Simulation summary

ordered Zr0.5Ti0.5Si2(010) surface (Amm2), slab thickness = 5.4 Å
functional: DFT-PBEsol
surface formation energy: 2.24 J m-2

ordered W0.5Mo0.5Si2(010) surface (Cmmm), slab thickness = 11.8 Å
functional: DFT (LDA)
remark: doubtful: it includes the strain energy of another functional's geometry
surface formation energy: 2.72 J m-2

Ge9Si (R3m), neutral Ge vacancy (site 2 of 9), 30-atom cell, Si-rich
functional: rSCAN
remark: doubtful: it includes the strain energy of another functional's geometry
ΔE_f: 2.95 eV

AlCu, (100) slab, approx. thickness 9 Å, Ni instead of the outermost Al
functional: DFT-PBE
average DOS within approximately ±0.2 eV of the Fermi level: 0.511 states/eV per atom

1T-TiSe2 (P-3m1), neutral O interstitial (O(i)), calculated in a cell of 27 atoms
functional: PBE+D3(BJ)
maximum host-atom displacement: 0.889 Å

TiNiGeSi(100) surface (Pmn2_1), slab thickness = 5.8 Å
functional: BLYP
average DOS within approximately ±0.2 eV of the Fermi level: 0.773 states/eV per atom

NiAs-type TiAs, Fe dopant on a Ti site (Fe(Ti)), (0001)-oriented, in-plane biaxial strain of -0.8%, 1 of 18 sites doped
functional: DFT (r2SCAN)
average DOS within approximately ±0.4 eV of the Fermi level: 0.690 states/eV per atom
spin polarization P close to the Fermi level: -4.37 %
net spin magnetization integrated over the cell: 3.378 μB
highest spin magnetic moment among all atomic sites: 2.801 μB

ordered Hf0.5Ti0.5SiO4 (Immm)
functional: MACE-MPA-0+D3(BJ) (machine-learned potential)
average volume per atom: 9.6 A^3/atom

BaSe2 (C2/c), (010) surface, 9.6 Å film
functional: DFT (r2SCAN)
average nearest-neighbor distance: 2.679 Å
geometric slab thickness excluding atomic radii: 8.281 Å
separation of the closest pair of atoms: 2.384 Å

InY2AlN4 (P3m1), (11-20) surface, 5.4 Å film
functional: RPBE
remark: doubtful: it includes the strain energy of another functional's geometry
surface formation energy: 0.99 J m-2

MgCdS2 (R-3m), (11-20) surface, 15.2 Å film
functional: DFT (r2SCAN)
average nearest-neighbor distance: 2.557 Å
geometric slab thickness excluding atomic radii: 13.33 Å
separation of the closest pair of atoms: 2.423 Å

Al4Hf2C5 (R-3m)
functional: DFT-PBEsol
average volume per atom: 11.7 A^3/atom

antifluorite Li2Se
functional: DFT-PBE
average volume per atom: 18.1 A^3/atom
experimental value: volume = 18.05 Å³/atom (diffraction)

Ga5N2PSbAs (Cm)
functional: LAK
remark: doubtful
average DOS within approximately ±0.4 eV of the Fermi level: 0.079 states/eV per atom

Ta4NbWCN5 (Pm)
functional: DFT (r2SCAN)
average DOS within approximately ±0.4 eV of the Fermi level: 0.130 states/eV per atom

Ag2InSn(010) surface (P2_1/m), slab thickness = 9.8 Å
functional: PET-OMat-S (machine-learned potential)
surface formation energy: 0.37 J m-2

CoPd(10-10) surface (R-3m), slab thickness = 3.8 Å
functional: DFT-PBE
work function: 4.48 eV

beta-SrSi2 (I41/amd), (110) surface, 4.7 Å film
functional: PBEsol+D3(BJ)
average DOS within approximately ±0.2 eV of the Fermi level: 0.371 states/eV per atom

2H-NbSe2 (P6_3/mmc), two-dimensional crystal, 2L
functional: DFT (LDA)
cleaving energy: 0.37 J m-2

B1 MgS
functional: DFT (r2SCAN)
calculated E_g: 3.45 eV

Cu3Al4 (C2/m)
functional: DFT (r2SCAN)
average DOS within approximately ±0.2 eV of the Fermi level: 0.317 states/eV per atom

Cd2HgSeTe2(11-20) surface (P3m1), slab thickness = 4.5 Å
functional: HSEsol
calculated minimum direct band gap: 2.429 eV

ordered InSe0.5S0.5 (P6_3mc), two-dimensional crystal, 1-layer slab
functional: DFT (r2SCAN)
remark: doubtful: it includes the strain energy of another functional's geometry
heat of formation: -0.68 eV atom⁻¹

monoclinic ZrO2 (P2_1/c)
functional: DFT-PBEsol
remark: doubtful: it includes the strain energy of another functional's geometry
heat of formation: -3.56 eV atom⁻¹
experimental value: formation enthalpy = -261.5 kcal/mol (monoclinic, 298 K)